DFT results

PBEsol predicts that TiCo7 in Fm-3m has a density of states within about 0.2 eV of the Fermi level of 1.224 states/eV per atom, a spin polarisation near the Fermi level of -46.67 %, a shear modulus (Hill average) of 103.8 GPa, a Young's modulus (Hill average) of 268.8 GPa, an elastic constant C11 of 296.5 GPa and an elastic constant C12 of 180.0 GPa.
PBEsol predicts that hexagonal Pd1 Sn1 Y1 in P-62m has a density of states within about 0.2 eV of the Fermi level of 0.358 states/eV per atom, a shear modulus (Hill average) of 46.04 GPa, a Young's modulus (Hill average) of 120.7 GPa, an elastic constant C11 of 170.2 GPa, an elastic constant C12 of 62.90 GPa and an elastic constant C13 of 91.35 GPa.
PET-OMat-S (machine-learned potential) gives NbWIr6 in P-6m2 a lowest optical phonon at the zone centre (negative if imaginary) of 91.68 cm⁻¹.
HSE06 gives Zn4OS3 in P-43m a calculated band gap of 2.30 eV.
PET-MAD-S 1.6 (machine-learned potential) predicts that tetragonal Cu1 Ir2 Ta1 in I4/mmm (under biaxial strain of -1.6% in the (001) plane) has a lowest optical phonon at the zone centre (negative if imaginary) of 125.9 cm⁻¹.
HSE06 gives Nb2PtSi2 in Immm a bulk modulus of 226 GPa.
HSE06 gives monoclinic Al4 In1 Sb5 in Cm a volume of 30.4 Å³ per atom.
LDA gives orthorhombic Fe1 Mn1 Si8 in Cmmm (remark: doubtful: it includes the strain energy of another functional's geometry) an energy of mixing from FeSi4 and MnSi4 in the I4/mmm structure of 0.727 meV/atom.
r²SCAN+SOC predicts that orthorhombic Ag3Sn has a volume of 18.8 Å³ per atom. In experiments on it, the volume is 18.49 Å³/atom (diffraction).
PET-OMat-S (machine-learned potential) gives orthorhombic Pb3 Se4 Sr1 in Cmmm (remark: without LO-TO splitting) a highest zone-center phonon frequency of 144 cm⁻¹.
PET-OMat-S (machine-learned potential) gives monoclinic N3 Nb1 V5 in Cm a formation energy of -0.95 eV per atom.
HSE06 predicts that cubic Cl6 Cs2 Po1 in Fm-3m has a calculated band gap of 4.14 eV.